DFT results

HSE06+D3 predicts that HgF (space group I4/mmm) has a computed smallest direct gap of 3.671 eV.
HSE06 predicts that Ga2Te3 (space group I41md) (on the lattice of Al2Te3) has a computed smallest direct gap of 1.833 eV and a hole mass (harmonic mean over directions) of 0.320 m_e. As measured, unstrained Ga2Te3 (α, cubic, F-43m) has a hole mass of 0.23 m_e.
HSE06@PBE gives Al₆AsP₅ (space group Cm) (+2% uniaxial deformation along [001]) a computed smallest direct gap of 2.484 eV.
M08-SO gives InGaS₃ (space group P6₁) (at p = 4.5 GPa) a computed smallest direct gap of 5.287 eV. As measured, InGaS3 (P61) at ambient pressure has a band gap of 2.73 eV (imaging spectroscopic ellipsometry).
HSE12s+SOC predicts that CH₄N₂O (space group P2₁2₁2) has a computed smallest direct gap of 7.123 eV and a hole mass (harmonic mean over directions) of 2.875 m_e.
rev-vdW-DF2 predicts that LaCuOSe (lanthanum copper oxyselenide) (space group P4/nmm) has a computed smallest direct gap of 1.508 eV. In the lab, it shows a band gap of 2.8 eV (powder, diffuse reflectance absorption edge).
DD-PBE0 predicts that SrLa2SnO6 (space group R3) (+2% biaxial strain in the (0001) plane) has a computed smallest direct gap of 5.693 eV.
CAM-B3LYP gives B-Ta2O5 (space group C2/c) a computed smallest direct gap of 8.028 eV. Experiment gives Ta2O5 (Amm2) a band gap of 4.0 eV (powder, diffuse reflectance).
GW (G0W0@HSE06) predicts that MgCdZnSe₃ (space group P6₃mc) (at p = 3 GPa) has a computed smallest direct gap of 2.756 eV and a median energy of the optical transitions of 7.326 eV.
LDA predicts that C₁₄H₈N₂Se₃ (space group Pca2₁) (at p = 4 GPa) has a computed smallest direct gap of 1.283 eV.
r2SCAN0 gives Sr₅PbTe₆ (space group P-31m) a computed smallest direct gap of 3.846 eV.
sX-LDA predicts that Ga₄PAsSb₂ (space group Amm2) (at p = 1.5 GPa) has a computed smallest direct gap of 0.426 eV and a median energy of the optical transitions of 3.915 eV.
LDA predicts that C₃H₁₂AlN (space group R3m) (at p = 3 GPa) has a computed smallest direct gap of 5.157 eV.
MS2 predicts that SiC (carborundum) (space group I-4) has a computed smallest direct gap of 1.667 eV. Measurements on SiC (cubic, F-43m) find a smallest direct gap of 6.0 eV (300 K).
DD-RSH-CAM predicts that In₄Se₅S₃ (space group Cm) (Cm chemical order, 33% hetero-pairs) has a computed smallest direct gap of 1.152 eV.
r2SCAN+D3(BJ) predicts that rhombohedral double perovskite Ba₂BiSbO₆ (biaxially strained by +1% in the (0001) plane) has a computed smallest direct gap of 3.275 eV.